DFT results

[r²SCAN] NaPbTlBr6 (space group P312, No. 149): formation energy = -1.12 eV/atom
[HSE] LaAgPb (space group P63mc, No. 186): formation energy = -0.64 eV/atom
[LAK] SrAl3Si (space group I4mm, No. 107): formation energy = -0.22 eV/atom
[PET-MAD-S 1.6 (machine-learned potential)] Ti3Bi (space group P63/mmc, No. 194): formation energy = -0.18 eV/atom
[GGA-PBEsol] BePbS2 (space group C2/m, No. 12): formation energy = -0.50 eV/atom
[GGA-PBEsol] In2GaAlP4 (space group P3m1, No. 156): formation energy = -0.31 eV/atom
[GGA-PBEsol] Cu2SOH2 (space group Pmn21, No. 31): formation energy = -0.32 eV/atom
[r2SCAN+rVV10] AlLaNi2As2 (space group P-3m1, No. 164): formation energy = -0.83 eV/atom
[OFR2] KNbO3 (space group P4mm, No. 99): formation energy = -2.66 eV/atom [experiment: KNbO3 (orthorhombic perovskite, Amm2): formation enthalpy -1336 kJ/mol (powder, 298 K, oxide melt solution calorimetry with thermochemical cycle)]
[HSE] InGa2AlN2P2 (space group Pm, No. 6): formation energy = -0.30 eV/atom
[PET-MAD-S 1.6 (machine-learned potential)] LaAg3Al2 (space group Cmmm, No. 65): formation energy = -0.35 eV/atom
[GGA-PBEsol] TiSi2Se6 (space group P-31m, No. 162): formation energy = -0.46 eV/atom
[r²SCAN] InAlSe2 (space group C2/m, No. 12): formation energy = -0.78 eV/atom
[SevenNet-0 (machine-learned potential)] CaLa2InS (space group P4/mmm, No. 123): formation energy = -0.96 eV/atom
[HSE] Cu2GaScTe4 (space group I-4) (remark: doubtful: it includes the strain energy of another functional's geometry): formation energy = -0.60 eV/atom
[SevenNet-l3i5 (machine-learned potential)] LiIrTe2 (space group P-3m1, No. 164): formation energy = -0.52 eV/atom